Computed values

We ran PBE0@PBE on sodium indium sulfide (Na2In2S3) (C2/m, no. 12) (+1.6% biaxial strain in (010), no Poisson relaxation) and found that its calculated bandgap energy is 2.72 eV.

When an ultrathin sheet of Bi2Te2Se is calculated with HSE06@PBE, the calculated bandgap energy is 1.33 eV.

When BP (P6_3/mmc, no. 194) ([1-100] axis strained uniaxially by -0.5%) is calculated with vdW-DF-cx, the calculated bandgap energy is 0.00 eV. When unstrained BP (adamantine, F-43m) is measured, the band gap is 2.0 eV (300 K).

When an ultrathin sheet of Sn2PtSSe5 (+1.5% in-plane biaxial strain) is calculated with DFT (LDA), the calculated bandgap energy is 0.98 eV.

When KO3Cl (R3m, no. 160) (constrained to the KO3Br lattice) is calculated with DFT-PBEsol, the calculated bandgap energy is 5.19 eV. When unstrained KO3Cl (P21/m) is measured, the band gap is 8.0 eV (reflection and photoemission yield spectra).

When rock-salt LiBr (Fm-3m) is calculated with PW91, the calculated bandgap energy is 4.91 eV. Experiment gives it a band gap of 7.6 eV.

We ran HSE06@PBE on sodium mercury oxide (Na2HgO2) (I4/mmm, no. 139) (+2.4% biaxial strain parallel to (001)) and found that its calculated bandgap energy is 3.20 eV.

When Ba4InNbO8 (C2/m) (at 6 GPa) is calculated with HSE06@PBE, the calculated bandgap energy is 4.15 eV.

We ran DFT-HSE06 on strontium palladium tungsten oxide (Sr2PdWO6) (Fm-3m, no. 225) and found that its calculated bandgap energy is 0.00 eV.

We ran DFT (LDA) on Ge3Sn (P21/m) (-0.8% biaxial strain in the (001) plane) and found that its calculated bandgap energy is 0.00 eV.

When CdHg3Zn2Se6 (P3m1) is calculated with DFT-HSE06, the calculated bandgap energy is 0.60 eV.

When InBAl2N4 (Pmm2, no. 25) is calculated with PBE0, the calculated bandgap energy is 2.60 eV.

We ran PW91 on B2NAs (R3m, no. 160) and found that its calculated bandgap energy is 0.00 eV.

When NaHF2 (R-3m, no. 166) ([0001] axis strained uniaxially by -1.2%) is calculated with PBE+D3(BJ), the calculated bandgap energy is 6.83 eV.

We ran DFT (LDA) on CrSBr (Pmmn) (spins ferromagnetic) (remark: doubtful: the gap is so narrow that the bands may be crossed or inverted) and found that its calculated bandgap energy is 0.05 eV. When CrSBr (Pmmn) is measured, the optical gap is 1.37 eV (20 K, exciton resonance from polarised reflectance).

When PbZnSSe (Pmm2) is calculated with HSEsol, the calculated bandgap energy is 0.61 eV.